| Crystal | Space group | Case | expt. | Functional | Result |
|---|---|---|---|---|---|
| NiPd<sub>2</sub>Co<sub>2</sub>Fe<sub>5</sub> | Amm2, orthorhombic | -2% uniaxial deformation along [100] | - | DFT-PBEsol | unit-cell parameter a 2.633 angstrom; unit-cell parameter b 4.165 angstrom; c lattice constant 21.60 angstrom; volumetric mass density 9.374 g cm⁻³; average nearest-neighbor distance 2.423 angstrom; shortest Co–X distance (X in the first shell) 2.316 angstrom |
| ordered Ga<sub>0.5</sub>Al<sub>1.5</sub>O<sub>3</sub> | R-3, rhombohedral | (0001) plane strained biaxially by +1% | - | DFT-PBE | unit-cell parameter a 4.977 angstrom; c lattice constant 13.62 angstrom; volumetric mass density 4.203 g cm⁻³; average nearest-neighbor distance 1.892 angstrom; shortest Al–X distance (X in the first shell) 1.868 angstrom; maximum distance from Al to its first-shell neighbors 2.037 angstrom |
| Sn2S3Te | R-3m | +2% uniaxial strain along [11-20] | - | DFT-PBEsol | unit-cell parameter a 7.719 angstrom; c lattice constant 17.68 angstrom; volumetric mass density 4.965 g cm⁻³; average nearest-neighbor distance 2.637 angstrom; shortest S–X distance (X in the first shell) 2.567 angstrom; maximum distance from S to its first-shell neighbors 2.623 angstrom |
| ZrGeSi<sub>2</sub>O<sub>8</sub> | P2/m, monoclinic | (100) plane strained biaxially by +2% | - | DFT-PBE | unit-cell parameter a 4.377 angstrom; unit-cell parameter b 2.947 angstrom; c lattice constant 9.181 angstrom; volumetric mass density 4.880 g cm⁻³; average nearest-neighbor distance 1.858 angstrom; shortest Si–X distance (X in the first shell) 1.798 angstrom |
| ordered Ga<sub>0.5</sub>Al<sub>0.5</sub>N | P3m1, trigonal | (0001) plane strained biaxially by -0.5% | - | DFT-PBEsol | unit-cell parameter a 3.132 angstrom; c lattice constant 5.114 angstrom; volumetric mass density 4.768 g cm⁻³; average nearest-neighbor distance 1.906 angstrom; shortest Al–X distance (X in the first shell) 1.897 angstrom; maximum distance from Al to its first-shell neighbors 1.900 angstrom |
| NbWO5 | I4mm | at 8 GPa | - | DFT-PBE | unit-cell parameter a 5.259 angstrom; c lattice constant 8.915 angstrom; volumetric mass density 4.806 g cm⁻³; average nearest-neighbor distance 1.856 angstrom; ⟨d⟩ from the Nb site to its 5 NNs 1.912 angstrom |
| Zn7S4Se3 | R3m | - | - | DFT-PBEsol | unit-cell parameter a 3.873 angstrom; c lattice constant 66.46 angstrom; volumetric mass density 4.748 g cm⁻³; average nearest-neighbor distance 2.354 angstrom; shortest Se–X distance (X in the first shell) 2.405 angstrom; maximum distance from Se to its first-shell neighbors 2.441 angstrom |
| ordered Ga<sub>0.5</sub>Al<sub>0.5</sub>As | P3m1, trigonal | - | - | DFT-PBE | unit-cell parameter a 4.049 angstrom; c lattice constant 13.32 angstrom; volumetric mass density 4.330 g cm⁻³; average nearest-neighbor distance 2.483 angstrom; shortest Al–X distance (X in the first shell) 2.479 angstrom; maximum distance from Al to its first-shell neighbors 2.491 angstrom |
| PbCoH<sub>3</sub> | Cmcm, orthorhombic | (010) plane strained biaxially by -1.2% | - | rVV10 | unit-cell parameter a 3.261 angstrom; c lattice constant 5.012 angstrom; volumetric mass density 7.737 g cm⁻³; average nearest-neighbor distance 1.495 angstrom; maximum distance from H to its first-shell neighbors 1.632 angstrom |
| NbTaN | P4/nmm, tetragonal | -1.6% uniaxial deformation along [110] | - | DFT-PBEsol | unit-cell parameter a 3.103 angstrom; c lattice constant 7.960 angstrom; volumetric mass density 12.48 g cm⁻³; average nearest-neighbor distance 2.202 angstrom; shortest N–X distance (X in the first shell) 2.193 angstrom; maximum distance from N to its first-shell neighbors 2.236 angstrom |
| ordered PtGe<sub>0.5</sub>Si<sub>0.5</sub> | P2<sub>1</sub>/m, monoclinic | - | - | DFT-PBE | unit-cell parameter a 5.734 angstrom; unit-cell parameter b 3.686 angstrom; c lattice constant 6.114 angstrom; volumetric mass density 12.62 g cm⁻³; average nearest-neighbor distance 2.459 angstrom; lattice parameter β (conventional cell) 90.34 deg |
| Ga<sub>4</sub>Mn | Im-3m, cubic | - | a = 5.596 Å (cubic PtHg4 type, 300 K, powder X-ray diffraction) | DFT-PBE | unit-cell parameter a 5.617 angstrom; volumetric mass density 6.257 g cm⁻³; average nearest-neighbor distance 2.432 angstrom |
| Ni<sub>3</sub>Mn<sub>5</sub>O<sub>12</sub> | Im-3, cubic | - | - | PBE+U | unit-cell parameter a 7.298 angstrom |
| ordered Cd<sub>0.5</sub>Mg<sub>0.5</sub>S | R3m, rhombohedral | - | - | DFT-PBE | unit-cell parameter a 4.115 angstrom; c lattice constant 20.11 angstrom; volumetric mass density 3.393 g cm⁻³; average nearest-neighbor distance 2.492 angstrom; shortest Cd–X distance (X in the first shell) 2.551 angstrom; maximum distance from Cd to its first-shell neighbors 2.566 angstrom |
| PdTiSi<sub>2</sub> | P2<sub>1</sub>/m, monoclinic | - | - | DFT-PBEsol | unit-cell parameter a 4.869 angstrom; unit-cell parameter b 3.522 angstrom; c lattice constant 6.860 angstrom; volumetric mass density 5.952 g cm⁻³; average nearest-neighbor distance 2.420 angstrom; lattice parameter β (conventional cell) 93.32 deg |
| MgPbSSe | P3m1, trigonal | external pressure of 2 GPa | - | DFT-PBE | unit-cell parameter a 4.212 angstrom; c lattice constant 23.08 angstrom; volumetric mass density 4.812 g cm⁻³; average nearest-neighbor distance 2.602 angstrom; ⟨d⟩ from the Mg site to its 4 NNs 2.546 angstrom |
| Sn<sub>2</sub>MgO<sub>3</sub> | - | two-dimensional structure | - | DFT (LDA) | unit-cell parameter a 5.389 angstrom; unit-cell parameter b 16.09 angstrom; average nearest-neighbor distance 2.035 angstrom; out-of-plane distance between the outermost atoms 2.362 angstrom; shortest O–X distance (X in the first shell) 1.956 angstrom; maximum distance from O to its first-shell neighbors 2.225 angstrom |
| InCuAgPd<sub>3</sub> | P-6m2, hexagonal | external pressure of 2.5 GPa | - | DFT-PBEsol | unit-cell parameter a 4.401 angstrom; c lattice constant 5.421 angstrom; volumetric mass density 11.06 g cm⁻³; average nearest-neighbor distance 2.582 angstrom; avg. 1NN shell distance (Pd site) 2.829 angstrom |
| Ni3Sn3Sb | Cm | +1% biaxial strain in the (100) plane | - | DFT-PBE | unit-cell parameter a 12.20 angstrom; unit-cell parameter b 4.133 angstrom; c lattice constant 5.376 angstrom; volumetric mass density 8.323 g cm⁻³; average nearest-neighbor distance 2.626 angstrom; shortest Sn–X distance (X in the first shell) 2.560 angstrom |
| Nb<sub>2</sub>TaCN<sub>2</sub> | Immm, orthorhombic | +0.5% uniaxial deformation along [010] | - | DFT-PBEsol | unit-cell parameter a 3.116 angstrom; unit-cell parameter b 4.420 angstrom; c lattice constant 9.343 angstrom; volumetric mass density 10.50 g cm⁻³; average nearest-neighbor distance 2.178 angstrom; shortest C–X distance (X in the first shell) 2.166 angstrom |
| Sn<sub>8</sub>AuPd | C222, orthorhombic | - | - | DFT-PBEsol | unit-cell parameter a 6.463 angstrom; unit-cell parameter b 11.51 angstrom; c lattice constant 6.499 angstrom; volumetric mass density 8.607 g cm⁻³; average nearest-neighbor distance 2.794 angstrom |
| Sn<sub>3</sub>HfO<sub>8</sub> | C222, orthorhombic | - | - | DFT-r2SCAN | unit-cell parameter a 5.637 angstrom; unit-cell parameter b 10.39 angstrom; c lattice constant 5.636 angstrom; volumetric mass density 6.669 g cm⁻³; average nearest-neighbor distance 2.052 angstrom; shortest Hf–X distance (X in the first shell) 2.051 angstrom |
| TiSi<sub>3</sub>O<sub>8</sub> | P3, trigonal | external pressure of 1.5 GPa | - | DFT-r2SCAN | unit-cell parameter a 5.063 angstrom; c lattice constant 8.889 angstrom; volumetric mass density 2.188 g cm⁻³; average nearest-neighbor distance 1.625 angstrom |
| InGaPSb | R3m | -1.6% uniaxial strain along [0001] | - | DFT-PBE | unit-cell parameter a 4.304 angstrom; c lattice constant 21.10 angstrom; volumetric mass density 4.964 g cm⁻³; average nearest-neighbor distance 2.583 angstrom; shortest Ga–X distance (X in the first shell) 2.561 angstrom; maximum distance from Ga to its first-shell neighbors 2.668 angstrom |